Experiment gives NbI5 (phase not stated) a band gap of 1.0 eV. According to r2SCAN0, niobium(V) iodide (P-1) (using the r2SCAN-rVV10 relaxed structure) has a calculated band gap of 2.09 eV.
At the r2SCAN meta-GGA level, NaMgF3 (Pnma) shows an elastic constant C33 of 128 GPa, an elastic constant C44 of 41.8 GPa and an elastic constant C66 of 48.3 GPa.
As measured, Co2B (I4/mcm) has a = 5.016, c = 4.221 Å (C16 type). According to vdW-DF2, dicobalt boride (I4/mcm) has a lattice constant a of 5.021 Å and a lattice constant c of 4.387 Å.
According to r2SCAN0, α-magnesium dihydride has a calculated band gap of 6.01 eV.
Experiment gives ZnS2 (Pa-3) a = 5.954 Å. At the optB88-vdW level, pyrite-type zinc disulfide shows a lattice constant a of 5.995 Å.
In experiments on Ti2O3 (R-3c), the longitudinal speed of sound is 8.523 km/s (α-Al2O3 type, 300 K, Hill average of single-crystal constants, ultrasonic pulse), the transverse speed of sound is 4.543 km/s (α-Al2O3 type, 296 K, Hill average of single-crystal constants, ultrasonic pulse) and the Debye temperature is 691.7 K (α-Al2O3 type (trigonal), single crystal, 296 K, from elastic constants, from Hill average moduli, ultrasonic pulse). According to BLYP, tistarite (dititanium trioxide) has a longitudinal speed of sound of 8.45 km/s, a transverse speed of sound of 4.41 km/s and a Debye temperature of 664 K.
Experiment gives Bi2Fe4O9 (Pbam) a volume of 13.43 Å³/atom (diffraction). At the r2SCAN meta-GGA level, mullite-type Bi₂Fe₄O₉ shows a volume of 13.6 Å³/atom.
Experimentally, SbO2 (Pna21) has a band gap of 3.26 eV (powder, UV-vis absorption at room temperature). According to AM05, SbO2 (Pna21) has a calculated least direct gap of 2.07 eV.